Crystal, Symmetry, System, experiment, Method, Remark, Bulk modulus [GPa]
TaW7, C2/m, -, -, r2SCAN meta-GGA, -, 304
Hf8Pd4As3P, Cm, -, -, PET-OMat-S (machine-learned potential), -, 139
tetragonal YScSe, P4/nmm, on the lattice of YScTe, -, r2SCAN meta-GGA, -, 37
hexagonal CaAl2P2, P63/mmc, -, -, GGA-PBEsol, -, 71
SbI3, P-31m, -, -, DFT-LDA, -, 13
rhombohedral ScCo2TaO6, R3, -, -, PET-OMat-S (machine-learned potential), -, 169
MnIrCoGe, F-43m, -, -, HSE06 hybrid DFT, -, 182
monoclinic Pt5Cu7, Cm, -, -, EAM (force field), -, 166
trigonal SrNa2S2, P-3m1, -, -, PET-OMAD-S (machine-learned potential), -, 38
monoclinic BaCaCu4O6, P21/m, on the lattice of CaPbCu4O6, -, SevenNet-l3i5 (machine-learned potential), -, 57
tetragonal CoRh6Au, P4/mmm, -, -, GGA-PBEsol, not the ground state, 261
tetragonal Ir3Pt4Cu, P4/mmm, -, -, MACE-MPA-0 (machine-learned potential), -, 267
monoclinic SrBa2PbTe4, P2/m, -, -, GGA-PBEsol, -, 36
monoclinic CsBe2I5, C2, -, -, GAM, -, 10
PtSi, C2/m, -, -, r2SCAN meta-GGA, -, 169
cubic TaF3Cl, Pm-3m, -, -, GGA-PBEsol, -, 160
tetragonal CaCr2In4, I4/mmm, -, -, r2SCAN meta-GGA, not the ground state, 53
Y4SnAsS2, P2/m, on the lattice of Y4SnSbS2, -, GGA-PBEsol, -, 65
hexagonal HfNi7, P-6m2, -, -, GGA-PBEsol, -, 209
tetragonal Pd2AgGe, P4/mmm, -, -, MACE-MPA-0 (machine-learned potential), -, 123
rutile NbO2, P42/mnm, -, "NbO2 (distorted rutile (alpha), I41/a): bulk modulus = 230 GPa (powder, equation of state from x-ray diffraction)", GGA-PBEsol, -, 254
hexagonal Cs4Na2SbP, P-6m2, -, -, GGA-PBEsol, -, 13
orthorhombic ScGaGe, Cmcm, -, -, PET-MAD-S 1.6 (machine-learned potential), -, 84
cubic ZrCo5, F-43m, -, -, GGA-PBEsol, -, 209
CsCl-type IrAl, -, -, -, GGA-PBEsol, -, 248
MoSi2-type Au2Al, I4/mmm, -, -, WC, -, 159
tetragonal Ba2Ca2Sb2Se, I4/mmm, -, -, SevenNet-0 (machine-learned potential), -, 26
tetragonal Ti5Ru4Al, P4/mmm, -, -, MACE-MPA-0 (machine-learned potential), -, 184
cubic Hf2CrMn, Fm-3m, -, -, SevenNet-l3i5 (machine-learned potential), -, 148
tetragonal MoCu2, I4/mmm, -, -, r2SCAN meta-GGA, -, 199
rhombohedral Cd2BO3F, R-3c, -, -, GGA-PBEsol, -, 67
Mn2Fe2Co3, Cm, -, -, MEAM (force field), -, 173